We ran GFN1-xTB (tight binding) on B4P2AsSb in R3m, No. 160 and found that its C44 is 101.2 GPa, its Voigt-Reuss-Hill Poisson ratio ν_VRH is 0.192, its Vickers hardness (empirical model) is 17.45 GPa, its isotropic aggregate VP is 8.042 km s⁻¹, its polycrystalline transverse sound velocity is 4.964 km s⁻¹ and its elastic-constant Debye temperature TD is 687.1 K.
We ran PET-MAD-S 1.6 (machine-learned potential) on W3VCN3 in P3m1, No. 156 and found that its C44 is 132.0 GPa, its Voigt-Reuss-Hill Poisson ratio ν_VRH is 0.279, its isotropic aggregate VP is 6.215 km s⁻¹, its polycrystalline transverse sound velocity is 3.440 km s⁻¹ and its elastic-constant Debye temperature TD is 531.5 K.
When Nb3Zr2N5 in P-6m2, No. 187 is calculated with PET-OMat-S (machine-learned potential), the C44 is 144.8 GPa, the Voigt-Reuss-Hill Poisson ratio ν_VRH is 0.243, the isotropic aggregate VP is 8.050 km s⁻¹, the polycrystalline transverse sound velocity is 4.690 km s⁻¹ and the elastic-constant Debye temperature TD is 684.7 K.
We ran PET-OMat-S (machine-learned potential) on TaSi2C2Sn in P3m1, No. 156 and found that its C44 is 3.14 GPa.
We ran PBE on rock-salt ScS in Fm-3m and found that its C44 is 32.58 GPa, its Drude ħω_p (rms average over x, y and z) is 6.531 eV, its direction-averaged ρλ is 8.650 10⁻¹⁶ Ω m², its Voigt-Reuss-Hill Poisson ratio ν_VRH is 0.276, its isotropic aggregate VP is 6.894 km s⁻¹ and its polycrystalline transverse sound velocity is 3.835 km s⁻¹.
When ordered ZnS0.75Se0.25 in P3m1, No. 156 is calculated with PET-OMAD-S+D3(BJ) (machine-learned potential), the C44 is 25.92 GPa.
When B3PAsSb in P3m1 is calculated with PET-OMat-S (machine-learned potential), the C44 is 95.65 GPa, the Voigt-Reuss-Hill Poisson ratio ν_VRH is 0.167, the Vickers hardness (empirical model) is 15.75 GPa, the isotropic aggregate VP is 7.290 km s⁻¹, the polycrystalline transverse sound velocity is 4.611 km s⁻¹ and the elastic-constant Debye temperature TD is 616.9 K.
When CrTiCN in R3m is calculated with PET-OMat-S (machine-learned potential), the C44 is 84.14 GPa, the Voigt-Reuss-Hill Poisson ratio ν_VRH is 0.291, the isotropic aggregate VP is 8.014 km s⁻¹, the polycrystalline transverse sound velocity is 4.351 km s⁻¹ and the elastic-constant Debye temperature TD is 684.6 K.
When Al3Rh in Pm-3m, No. 221 is calculated with LDA, the C44 is 53.33 GPa, the Voigt-Reuss-Hill Poisson ratio ν_VRH is 0.345, the isotropic aggregate VP is 6.421 km s⁻¹, the polycrystalline transverse sound velocity is 3.122 km s⁻¹ and the elastic-constant Debye temperature TD is 434.1 K.
When ordered Cd0.5Zn0.5Te in P3m1, No. 156 is calculated with MACE-MPA-0 (machine-learned potential), the C44 is 12.57 GPa.
When FeMnBa2O6 in P4/mmm, No. 123 is calculated with PET-OMat-S (machine-learned potential), the C44 is 88.15 GPa.
When ordered In0.75Al0.25N in R3m, No. 160 (cell parameters taken from In3GaN4) is calculated with GFN1-xTB (tight binding), the C44 is 30.45 GPa, the Voigt-Reuss-Hill Poisson ratio ν_VRH is 0.319, the isotropic aggregate VP is 4.741 km s⁻¹, the polycrystalline transverse sound velocity is 2.446 km s⁻¹ and the elastic-constant Debye temperature TD is 322.9 K.
We ran PET-OMAD-S+D3(BJ) (machine-learned potential) on InBNP in P3m1, No. 156 (pressurized to 5 GPa) and found that its C44 is 31.94 GPa.
We ran PET-OMat-S (machine-learned potential) on Pt3PdFe3 in R3 and found that its C44 is 48.33 GPa, its Voigt-Reuss-Hill Poisson ratio ν_VRH is 0.351, its isotropic aggregate VP is 4.258 km s⁻¹, its polycrystalline transverse sound velocity is 2.040 km s⁻¹ and its elastic-constant Debye temperature TD is 281.5 K.
We ran PBEsol on half-Heusler BiFeNb and found that its C44 is 43.84 GPa, its Voigt-Reuss-Hill Poisson ratio ν_VRH is 0.332, its isotropic aggregate VP is 4.743 km s⁻¹, its polycrystalline transverse sound velocity is 2.380 km s⁻¹ and its elastic-constant Debye temperature TD is 302.9 K.
We ran PBEsol on half-Heusler FeTaSb in F-43m, No. 216 and found that its C44 is 82.06 GPa, its Voigt-Reuss-Hill Poisson ratio ν_VRH is 0.287, its isotropic aggregate VP is 5.283 km s⁻¹, its polycrystalline transverse sound velocity is 2.889 km s⁻¹ and its elastic-constant Debye temperature TD is 372.1 K.
We ran r2SCAN on B2 YAu in Pm-3m and found that its C44 is 35.34 GPa, its Voigt-Reuss-Hill Poisson ratio ν_VRH is 0.331, its isotropic aggregate VP is 3.714 km s⁻¹, its polycrystalline transverse sound velocity is 1.868 km s⁻¹ and its elastic-constant Debye temperature TD is 219.0 K.
We ran PET-OMat-S (machine-learned potential) on ordered Ta0.5Nb0.5C in P-6m2, No. 187 and found that its C44 is 59.74 GPa.
We ran PBE on ordered Cd0.5Hg0.5S0.75Se0.25 in P3m1, No. 156 (remark: doubtful) and found that its C44 is 12.29 GPa, its Voigt-Reuss-Hill Poisson ratio ν_VRH is 0.367, its isotropic aggregate VP is 3.331 km s⁻¹, its polycrystalline transverse sound velocity is 1.526 km s⁻¹ and its elastic-constant Debye temperature TD is 169.9 K.
We ran PBE on In2Ga2AlSb5 in R3m and found that its C44 is 21.15 GPa, its Voigt-Reuss-Hill Poisson ratio ν_VRH is 0.264, its Vickers hardness (empirical model) is 3.501 GPa, its isotropic aggregate VP is 3.761 km s⁻¹, its polycrystalline transverse sound velocity is 2.129 km s⁻¹ and its elastic-constant Debye temperature TD is 220.6 K.
When LaSi2TaO8 in I-4m2, No. 119 is calculated with SevenNet-l3i5 (machine-learned potential), the C44 is 49.97 GPa, the Voigt-Reuss-Hill Poisson ratio ν_VRH is 0.340, the isotropic aggregate VP is 6.614 km s⁻¹, the polycrystalline transverse sound velocity is 3.255 km s⁻¹ and the elastic-constant Debye temperature TD is 474.8 K.
We ran PET-OMat-S (machine-learned potential) on Zn2CdSe3 in P63mc, No. 186 and found that its C44 is 19.24 GPa.
We ran MACE-MPA-0 (machine-learned potential) on HgNaP in P4/nmm, No. 129 and found that its C44 is 10.51 GPa, its Voigt-Reuss-Hill Poisson ratio ν_VRH is 0.438, its isotropic aggregate VP is 2.798 km s⁻¹, its polycrystalline transverse sound velocity is 0.928 km s⁻¹ and its elastic-constant Debye temperature TD is 109.4 K.
We ran SevenNet-l3i5 (machine-learned potential) on TaFeSr2O6 in P4/mmm, No. 123 and found that its C44 is 76.78 GPa, its Voigt-Reuss-Hill Poisson ratio ν_VRH is 0.257, its isotropic aggregate VP is 6.438 km s⁻¹, its polycrystalline transverse sound velocity is 3.681 km s⁻¹ and its elastic-constant Debye temperature TD is 516.8 K.
When Pd2LaGe3 in P6/mmm, No. 191 is calculated with PET-OMat-S (machine-learned potential), the C44 is 14.26 GPa, the Voigt-Reuss-Hill Poisson ratio ν_VRH is 0.404, the isotropic aggregate VP is 3.853 km s⁻¹, the polycrystalline transverse sound velocity is 1.545 km s⁻¹ and the elastic-constant Debye temperature TD is 194.1 K.
When ordered Mg0.6Zn0.4O in R-3m, No. 166 is calculated with MACE-MPA-0+D3(BJ) (machine-learned potential), the C44 is 77.88 GPa.
When Au2CuAl in I-4m2 is calculated with EAM (force field), the C44 is 51.78 GPa and the Voigt-Reuss-Hill Poisson ratio ν_VRH is 0.372.
We ran GFN1-xTB (tight binding) on V4ZrN5 in R-3m, No. 166 (remark: doubtful: it relaxed to a cell whose proportions differ from the given one's by over 8%) and found that its C44 is 65.69 GPa, its Voigt-Reuss-Hill Poisson ratio ν_VRH is 0.306, its isotropic aggregate VP is 6.480 km s⁻¹, its polycrystalline transverse sound velocity is 3.426 km s⁻¹ and its elastic-constant Debye temperature TD is 555.0 K.
When AlGaInSb3 in P3m1, No. 156 is calculated with PBE (remark: doubtful), the C44 is 21.82 GPa, the Voigt-Reuss-Hill Poisson ratio ν_VRH is 0.265, the Vickers hardness (empirical model) is 3.558 GPa, the isotropic aggregate VP is 3.873 km s⁻¹, the polycrystalline transverse sound velocity is 2.190 km s⁻¹ and the elastic-constant Debye temperature TD is 227.2 K.
We ran PW91 on fcc Pd and found that its C44 is 71.23 GPa, its Voigt-Reuss-Hill Poisson ratio ν_VRH is 0.381, its isotropic aggregate VP is 4.439 km s⁻¹, its polycrystalline transverse sound velocity is 1.950 km s⁻¹ and its elastic-constant Debye temperature TD is 264.1 K. In experiments on it, the C44 is 72 GPa (single crystal), the Poisson's ratio is 0.39 (fcc, 298 K, annealed), the longitudinal speed of sound is 4.68 km/s (polycrystal), the transverse speed of sound is 1932 m/s, or 1.932 km/s (polycrystal, 293 K) and the Debye temperature is 275 K.
We ran SevenNet-l3i5 (machine-learned potential) on Pb4Si3C in P3m1, No. 156 and found that its C44 is 7.48 GPa, its Voigt-Reuss-Hill Poisson ratio ν_VRH is 0.383, its isotropic aggregate VP is 3.057 km s⁻¹, its polycrystalline transverse sound velocity is 1.330 km s⁻¹ and its elastic-constant Debye temperature TD is 146.1 K.
We ran MACE-MPA-0 (machine-learned potential) on LaRbSi2O6 in P4/mmm, No. 123 and found that its C44 is 190.8 GPa.